| compound | space group | case | method | remark | result | expt. |
|---|---|---|---|---|---|---|
| Fe₂CoAu | #47 | (110) facet, 8.5 Å thin film | PBEsol | - | surface energy per unit area 1.87 J/m^2 | - |
| ε-Ti2N | P42/mnm | neutral N vacancy, 24-atom cell | revPBE | - | DOS within ~0.4 eV of E_F 0.635 states/eV per atom | - |
| Pb₄SSe₂Te | #12 | - | PBEsol | - | enthalpy of formation -0.49 eV per atom | - |
| TiMoN₂ | #156 | O_N defect (site 2 of 4), doped with 6.25% oxygen | r2SCAN | - | spin polarization around the Fermi energy -10.07 % | - |
| MgAl₃ | #65 | Zn_Mg defect, 1/8 substitution | PBEsol | - | substitution energy 0.06 eV | - |
| delta-GaSe | P63mc | sheet, 4 layers | HSE06+D3(BJ) | - | calculated energy gap 1.95 eV | GaSe (P63mc): band gap = 3.5 eV (film, 1 layer, 77 K, scanning tunnelling spectroscopy) |
| Pd₂LiBi | #225 | (110) facet, 9.1 Å thin film | PBE | - | E_vac − E_F 3.81 eV | - |
| W₂Se₃Te | #164 | Cl_Se defect (site 1 of 3), 1/18 substitution | PBE+D3(BJ) | - | substitution energy 1.14 eV | - |
| Sn₆Ge₃Si₅ | #1 | Mg_Sn defect (site 5 of 6), 1/12 substitution | r2SCAN+rVV10 | doubtful: it includes the strain energy of another functional's geometry | substitution energy 0.57 eV | - |
| Hg₂P₃Cl | #15 | - | PBEsol | - | minimum nearest-neighbour distance 2.195 Å | - |
| YGaAlN₃ | #4 | (100) facet, 15.3 Å thin film | WC | - | electron affinity 1.37 eV | - |
| Cs₂Mg₂BrCl₂I₃ | #6 | - | PBEsol | - | cell volume per atom 35.2 Å3/atom | - |
| In₅PAsSb₃ | #160 | - | MACE-MPA-0 (machine-learned potential) | - | cell volume per atom 32.8 Å3/atom | - |
| RuPt₄ | #139 | (110) facet, 3.9 Å thin film | PBE | - | average nearest-neighbour interatomic distance 2.630 Å; film thickness (nucleus to nucleus) 1.963 Å; minimum nearest-neighbour distance 2.440 Å | - |
| InGa₂P₃ | #156 | (112̄0) facet, 7.9 Å thin film | r2SCAN | doubtful: it includes the strain energy of another functional's geometry | surface energy per unit area 0.76 J/m^2 | - |
| AlB2-type titanium diboride | - | - | r2SCAN | - | DOS within ~0.4 eV of E_F 0.122 states/eV per atom | - |
| Hf2GeSiO8 | I-4m2 | neutral Hf vacancy (site 2 of 2), 48-atom cell | r2SCAN | - | total magnetization of the cell 4 μB; largest single-site spin moment (m_max) 0.363 μB | - |
| TiTaAl6 | C2/m | (010) surface, 5.7 Å film | PBE | doubtful: it includes the strain energy of another functional's geometry | surface energy per unit area 2.00 J/m^2 | - |
| TiSnS4 | Imma | - | PBEsol | - | cell volume per atom 21.2 Å3/atom | - |
| nickel trialuminide | #12 | (010) facet, 6.9 Å thin film | PBEsol | - | average nearest-neighbour interatomic distance 2.529 Å; film thickness (nucleus to nucleus) 5.760 Å; minimum nearest-neighbour distance 2.405 Å | - |
| CoNiGeSi | #31 | (010) facet, 16.0 Å thin film | PBE | - | surface energy per unit area 2.07 J/m^2 | - |
| Ta2O5 | Pbam | neutral Ta interstitial, 28-atom cell | PBEsol | - | total magnetization of the cell 0.921 μB; largest single-site spin moment (m_max) 0.237 μB | - |
| CrNbSe4 | P2/m | sheet, 1 layer | rev-vdW-DF2 | - | magnetic moment 0.41 Bohr magnetons per atom | - |
| Al₅P₂As₃ | #160 | - | LDA | - | calculated maximum bandgap in the neighbourhood of the Fermi energy 1.322 eV; calculated E_LUMO − E_HOMO 1.322 eV | - |